Calculated properties

WC predicts that Sr2HfMnO6 (P4/mmm) (on the lattice of Sr2HfTiO6) (remark: doubtful) has an electronic density of states near the Fermi level (within about 0.2 eV) of 0.192 states/eV per atom and a spin polarization near the Fermi level of 62.65 %.
In experiments on unstrained Ba2S3Zn (Pnma), the band gap is 3.18 eV (powder, optical absorption spectrum). HSE06@PBE gives Ba<sub>2</sub>S<sub>3</sub>Zn (Pnma) ((001) in-plane biaxial strain of -1.5%, no out-of-plane cell relaxation) a calculated lowest direct bandgap of 2.980 eV.